DFT results

r²SCAN+D3(BJ) gives CaTiF₆ in R3̄m a volume of 11.9 Å³ per atom.

DFT-PBEsol gives NbVRh₆ in P6̄m2 a density of 11.50 g/cm³, a mean distance to the nearest neighbour of 2.666 Å, a lattice constant a of 5.415 Å, a lattice constant c of 4.329 Å and a mean distance from the Rh site to its 12 nearest neighbours of 2.688 Å.

DFT-PBEsol predicts that Mo₂Cr₃C₂ in C2/m has a lowest optical phonon at the zone centre (negative if imaginary) of 175.3 cm⁻¹.

SOGGA11 gives Mg₄Pt₂PdAg in R3̄m a density of states within about 0.2 eV of the Fermi level of 0.337 states/eV per atom.

PET-OMat-S (machine-learned potential) gives CrTi₂HfN₄ in Cmmm a volume of 9.9 Å³ per atom.

MACE-MPA-0 (machine-learned potential) gives UNi₂Ge₂ in I4/mmm a volume of 16.0 Å³ per atom. Experimentally, UNi2Ge2 (I4/mmm) has a volume of 15.96 Å³/atom (diffraction).

DFT-r2SCAN gives CeIrAl₄Ga₂ in P4/mmm (on the lattice of CeIrAl4Si2) a calculated band gap of 0.00 eV.

DFT-PBEsol gives Rh₄Ir₆NiRu in P1̄ a density of states within about 0.4 eV of the Fermi level of 1.131 states/eV per atom.